compound & space group & case & theory & remark & result & experiment \\
\hline
CuMgO2 & - & sheet, on the lattice of SnMgO2 & PBE & - & D(E) averaged from about 0.2 eV below to about 0.2 eV above EF 0.561 states/eV per atom; near-EF spin polarization -89.79 %; highest spin moment of any atom 0.538 μB & - \\
monoclinic Bi3 Sb1 Te6 & No. 12 & - & PBE+D3(BJ) & - & enthalpy of formation -0.21 eV/atom & - \\
cubic Li3Sb & - & +1.2% biaxial strain in the (111) plane & PBE & without LO-TO splitting & maximum zone-center phonon frequency (no LO-TO splitting) 333 cm⁻¹ & - \\
In1 P1 & - & +1% biaxial strain in the (001) plane & GFN1-xTB (tight binding) & - & strain-induced change in total energy 1.229 meV atom⁻¹; average in-plane normal stress (+ tensile, − compressive) 0.750 GPa & - \\
hexagonal Mo3 Re1 S8 & No. 187 & +1% uniaxial strain along [11-20] & LDA & - & D(E) averaged from about 0.4 eV below to about 0.4 eV above EF 0.259 states/eV per atom & - \\
tetragonal Nb1 Pb2 S6 Sn1 & No. 123 & - & MS2 & doubtful: it includes the strain energy of another functional's geometry & enthalpy of formation -0.33 eV/atom & - \\
SnSiO4 & P-3m1 & - & PBEsol & - & V/N 22.0 Å^3/atom & - \\
PtGe & F-43m & at 4 GPa & MACE-MPA-0 (machine-learned potential) & - & C11 124.8 GPa; C12 120.0 GPa; C44 -4.26 GPa & - \\
TiSn2 & I4/mcm & on the lattice of MnSn2 & LDA & - & D(E) averaged from about 0.2 eV below to about 0.2 eV above EF 0.830 states/eV per atom & - \\
TaNb3 & Fm-3m & -2% biaxial strain in the (001) plane & LDA & - & D(E) averaged from about 0.2 eV below to about 0.2 eV above EF 1.406 states/eV per atom; Fermi-surface average of vF 5.381 10⁵ m/s & - \\
hexagonal Cs1 I3 Mn1 & No. 194 & - & PBE & - & highest spin moment of any atom 4.325 μB & ordered moment 3.7 μB (for Mn, at a low temperature, by neutron scattering) \\
TaAgCo2 & P4/mmm & on the lattice of TaRuCo2 & r2SCAN & - & Fermi-surface average of vF 3.092 10⁵ m/s; highest spin moment of any atom 0.000 μB & - \\
SiC & P3m1 & +1% uniaxial strain along [0001] & PBE & - & hole conductivity effective mass (directional harmonic mean) 0.627 mₑ & unstrained SiC (phase not stated): hole mass 1 m_e \\
3R-TaS2 & R3m & - & optB88-vdW & - & V/N 19.8 Å^3/atom & TaS2 (Fmm2): volume 35.06 Å³/atom (diffraction) \\
tetragonal O8 Sc1 Si2 Ta1 & No. 119 & +1.5% biaxial strain in the (110) plane & PBEsol & - & a 6.484 Å; c lattice constant 6.005 Å; ρ 5.397 g/cm^3; mean nearest-neighbour distance 1.711 Å; shortest Si–neighbor distance in the first coordination shell 1.639 Å; longest Si–X distance (X = first-shell neighbor) 1.639 Å & - \\
hexagonal As7 Co9 Mg5 & No. 174 & - & RPBE & - & D(E) averaged from about 0.4 eV below to about 0.4 eV above EF 0.716 states/eV per atom & - \\
cubic Au1 Ga2 Li1 & No. 225 & - & MACE-MPA-0 (machine-learned potential) & without LO-TO splitting & maximum zone-center phonon frequency (no LO-TO splitting) 276 cm⁻¹ & - \\
tetragonal Hf1 Nb1 O4 & No. 115 & at 20 GPa & r2SCAN & - & D(E) averaged from about 0.2 eV below to about 0.2 eV above EF 0.656 states/eV per atom & - \\
CuZnPCl & - & sheet & PET-OMat-S (machine-learned potential) & - & enthalpy of formation -0.22 eV/atom & - \\
rhombohedral Al1 Bi1 Fe2 O6 & No. 146 & - & LDA & doubtful: it includes the strain energy of another functional's geometry & enthalpy of formation -1.93 eV/atom & - \\
F1 Li1 & - & +0.8% uniaxial strain along [001] & r2SCAN+D4 & - & strain-induced change in total energy 0.108 meV atom⁻¹; uniaxial stress (+ tensile, − compressive) 1.101 GPa & - \\
monoclinic N2 O3 Rb2 S3 & No. 6 & - & PBEsol & doubtful & electron effective mass 1.23 mₑ & - \\
monoclinic Ge5 Si9 & No. 5 & +0.8% biaxial strain in the (001) plane & GFN1-xTB (tight binding) & - & strain-induced change in total energy 1.264 meV atom⁻¹; average in-plane normal stress (+ tensile, − compressive) 1.097 GPa & - \\
η2-AlCu & No. 12 & +2.4% biaxial strain in the (100) plane & PBE & - & a 12.10 Å; length of lattice vector b 4.200 Å; c lattice constant 7.093 Å; ρ 5.147 g/cm^3; mean nearest-neighbour distance 2.491 Å; shortest Al–neighbor distance in the first coordination shell 2.395 Å & unstrained AlCu (η, C2/m): density 5.31 g/cm³ \\